DFT results

- tetragonal Mn2InGe (manganese indium germanide) (space group I4mm, No. 107): DFT (PBEsol) net magnetic moment 0.1 μB per atom
- orthorhombic Fe3Sn intermetallic (space group Immm, No. 71): MVS net magnetic moment 1.9 μB per atom [experiment: Fe3Sn (P63/mmc): saturation moment per atom = 1.7 μB (single crystal, 2 K, SQUID magnetometry)]
- tetragonal Li2MnSnSe4 (lithium manganese tin selenide) (space group I-4, No. 82), +3% biaxial strain in the (001) plane: PBEsol+U+SOC net magnetic moment 0.0 μB per atom
- tetragonal CoRu2Cu intermetallic (space group P4/mmm, No. 123): v2-sregTM net magnetic moment 0.3 μB per atom
- orthorhombic Ba2MnO3 (barium manganese oxide) (space group Immm, No. 71), on the lattice of Sr2MnO3: DFT-LDA net magnetic moment 0.5 μB per atom
- rhombohedral InCrO2 (indium chromium oxide) (space group R-3m, No. 166), +1.5% biaxial strain in the (11-20) plane: DFT-LDA net magnetic moment 0.7 μB per atom
- Fe2NiGa (space group F-43m): HSEsol net magnetic moment 1.5 μB per atom [experiment: saturation moment per atom = 1.222 μB (inverse Heusler, Hg2CuTi type, SQUID magnetometry)]
- Sc3Co6Cd2In (space group C2/m): DFT (PBEsol) net magnetic moment 0.1 μB per atom